Within PBEsol, titanium tin sulfide (TiSnS₄) in No. 82 is found to have a B0 of 18 GPa.

Within PW91, ordered AlP₀.₅As₀.₅ in No. 160 (remark: doubtful: it includes the strain energy of another functional's geometry) is found to have an E_form of -0.6 eV per atom.

manganese iron silicide (Mn₃FeSi₄) in No. 146 was studied in PBE, where its volume equals 11 Å³ per atom.

Within LDA, ordered Ga₀.₇₅Al₀.₂₅ in No. 123 (remark: doubtful) is found to have a mean Fermi velocity ⟨vF⟩ of 12.02 10⁵ m/s.

ruthenium nickel silicide (RuNiSi₄) in No. 166 (at 2.5 GPa) was studied in PW91, where its density of states within about 0.2 eV of the Fermi energy equals 0.345 states/eV per atom.

Within PBE+D3(BJ), TiWSe₂Te₂ in No. 156 is found to have a density of 7.938 g/cm^3, a mean nearest-neighbour distance of 2.607 Å, an a-axis lattice constant of 3.446 Å, a c-axis length of 13.12 Å and a mean distance d_avg of the 6 nearest atoms from the Ti site of 2.647 Å.

Ga₂InN₂As in No. 8 was studied in PET-MAD-S 1.6 (machine-learned potential) (remark: without LO-TO splitting), where its highest-frequency Γ mode without LO–TO splitting equals 599 cm-1.

Within SevenNet-0 (machine-learned potential), HfY₂SiO₇ in No. 8 is found to have a volume of 15 Å³ per atom.

Within PW91, AlB3P4 in P-43m (+4.5% uniaxial strain along [111]) is found to have an effective mass of electrons of 0.35 m_e.

ordered NiSi₀.₇₅Ge₀.₂₅ in No. 6 (-1.2% biaxial strain in the (010) plane) was studied in LDA, where its density of states within about 0.2 eV of the Fermi energy equals 0.252 states/eV per atom.

Within PBE+D3(BJ), Zn3S2Se in C222 is found to have an E_form of -0.6 eV per atom.

Within AM05, the Mn-Au compound MnAu₂ in No. 139 is found to have a total magnetic moment per atom of 1.3 μ_B/atom. Experimentally, it has a saturation moment per atom of 1.16 μB (tetragonal, in a saturating field, field-induced ferromagnetic state, extrapolated to infinite field and 0 K, magnetization).

SnSi2O6 in C222 was studied in PBEsol (remark: doubtful), where its directionally averaged hole effective mass (harmonic mean) equals 1.931 m_e.

MnFeCo6 in P4/mmm (-2.4% uniaxial strain along [110]) was studied in PBE, where its total magnetic moment per atom equals 0.7 μ_B/atom.

vanadium titanium niobium oxide (VTiNbO₆) in No. 8 (-1.5% biaxial strain in the (001) plane) was studied in PBE, where its longest center-to-vertex distance in the O coordination polyhedron equals 2.183 Å and its ε⊥ (normal to the (001) plane) equals 1.824 %.

Within r2SCAN, the Ni-Ag-Cu compound NiAgCu₂ in No. 119 (-1.2% uniaxial strain along [110]) is found to have an a-axis lattice constant of 3.685 Å, a c-axis length of 7.414 Å, a density of 9.685 g/cm^3, a mean nearest-neighbour distance of 2.591 Å, a distance from copper to the closest atom in its first coordination shell of 2.591 Å and a longest center-to-vertex distance in the Cu coordination polyhedron of 2.621 Å.

Within PBE, a free-standing 2D crystal of ZrSSe (remark: doubtful) is found to have an ionization potential (IP) of 5.8 eV.

WHf₂S₃Te₃ in No. 8 was studied in LDA, where its density of states within about 0.2 eV of the Fermi energy equals 0.553 states/eV per atom.

Within PET-OMat-S (machine-learned potential), lanthanum germanide (LaGe) in No. 62 is found to have a volume of 27 Å³ per atom. In the lab, LaGe (Cmcm) shows a volume of 26.46 Å³/atom (diffraction).

Co₂Fe₂BC in No. 6 (-3% uniaxial strain along [100]) was studied in PBEsol, where its volume equals 9 Å³ per atom.

molybdenum iron nitride (Mo₃FeN₄) in No. 10 (-3% uniaxial strain along [010]) was studied in RPBE, where its density of states within about 0.2 eV of the Fermi energy equals 0.563 states/eV per atom, its spin polarization around the Fermi energy equals -6.80 % and its highest spin magnetic moment among all atomic sites equals 2.839 Bohr magnetons.

Within PET-OMat-S (machine-learned potential), β-TaNO (-0.8% biaxial strain in the (010) plane) is found to have a volume of 11 Å³ per atom. Experimentally, unstrained TaNO (P21/c) has a volume of 10.76 Å³/atom (diffraction).

cadmium phosphide (CdP₄) in No. 14 (+2.25% uniaxial strain along [001], other dimensions held) was studied in PBEsol, where its calculated direct band gap equals 0.559 eV. Experiment gives unstrained CdP4 (P21/c) a band gap of 0.91 eV.

the Ni-Ag compound NiAg in No. 166 was studied in r2SCAN, where its DOS at EF equals 0.966 states/eV per atom and its mean Fermi velocity ⟨vF⟩ equals 3.412 10⁵ m/s.